Task: estimate the PBE result for a (010)-oriented orthorhombic Cs$_3$OCl surface (space group Pnma) (6.7 Å film).
Answer: calculated band gap 0.91 eV

Task: estimate the LDA result for a (100)-oriented orthorhombic Ga$_2$S$_2$Se surface (space group Imm2) (3.7 Å film).
Answer: calculated band gap 2.31 eV

Task: estimate the PBEsol result for the (10-10) surface of InAlO3 (space group P63/mmc) (8.5 Å film).
Answer: calculated band gap 1.44 eV

Q: What does LDA give for monoclinic InAgI$_4$ (space group P2/m)?
A: The calculated band gap is 0.40 eV.

Task: estimate the LDA result for monoclinic PtSnSSe$_3$ (space group Pm).
Answer: calculated band gap 0.00 eV

Task: estimate the HSE06 result for a (001)-oriented rutile titanium dioxide surface (space group P4$_2$/mnm) (7.4 Å film).
Answer: calculated band gap 3.06 eV
Experiment gives bulk TiO2 (rutile, P42/mnm) a band gap of 3.0 eV.

Q: What does PBE0 give for InGa3TeSeS2 (space group P3m1)?
A: The calculated band gap is 1.94 eV.

Q: What does PBE+D3 give for the (010) surface of Ga3AlAs2Bi2 (space group Cm) (10.8 Å film)?
A: The calculated band gap is 0.44 eV.

Q: What does LDA give for tetragonal ordered CuI$_{0.5}$Cl$_{0.5}$ (space group P$\bar{4}$m2)?
A: The calculated band gap is 0.73 eV.

Q: What does PBE0@PBE give for monoclinic GaAlO$_3$?
A: The calculated band gap is 5.62 eV.
In experiments on GaAlO3 (alloy, R-3c), the band gap is 6.45 eV (film, XPS energy-loss onset).

Task: estimate the HSE06@PBE result for a (110)-oriented film of sodium telluride (about 8 Å thick, with K for the outermost Na).
Answer: calculated band gap 2.45 eV

Q: What does HSE03 give for a (100)-oriented orthorhombic KC surface (space group Immm) (9.3 Å film)?
A: The calculated band gap is 3.57 eV.

Task: estimate the PBE result for a (010)-oriented orthorhombic ordered W$_{0.5}$Mo$_{0.5}$O$_2$ surface (space group Cmmm) (3.5 Å film).
Answer: calculated band gap 0.00 eV

Q: What does r2SCAN give for the (010) surface of monoclinic KO3Cl (space group P21/m) (16.8 Å film)?
A: The calculated band gap is 5.68 eV.
Experimentally, bulk KO3Cl (P21/m) has a band gap of 8.0 eV (reflection and photoemission yield spectra).

Task: estimate the BLYP result for tetragonal Ni$_2$PtCoMo$_4$ (space group P4/mmm).
Answer: calculated band gap 0.00 eV

Q: What does PBEsol give for orthorhombic ordered Mg$_{0.25}$Cd$_{0.75}$O (space group Cmc2$_1$)?
A: The calculated band gap is 0.38 eV.

Q: What does WC give for the (11-20) surface of GaAlNP (space group P3m1) (3.5 Å film)?
A: The calculated band gap is 2.48 eV.

Q: What does HSE06@PBE give for a (11$\bar{2}$0)-oriented wurtzite aluminum nitride surface (9.4 Å film)?
A: The calculated band gap is 4.23 eV.
In the lab, bulk AlN (P63mc) shows a band gap of 6.02 eV (298 K, direct).

Task: estimate the PBE result for the (010) surface of HfTiSi2 (space group Pmc21) (5.1 Å film).
Answer: calculated band gap 0.00 eV

Q: What does HSE06 give for triclinic AlScBr$_4$Cl$_2$ (space group P$\bar{1}$)?
A: The calculated band gap is 3.29 eV.

Task: estimate the PBE result for a (10$\bar{1}$0)-oriented anti-CdI2-type dititanium oxide surface (15.5 Å film).
Answer: calculated band gap 0.00 eV

Task: estimate the HSE06@PBE result for MgCdSSe (space group P3m1).
Answer: calculated band gap 2.19 eV

Task: estimate the HSE06@PBE result for the (11-20) surface of K2PtC2 (space group P-3m1) (10.2 Å film).
Answer: calculated band gap 1.48 eV

Q: What does optB88-vdW give for a two-dimensional crystal of monoclinic Mo$_2$W$_2$S$_5$Se$_3$ (space group Cm) (2 layers)?
A: The calculated band gap is 0.90 eV.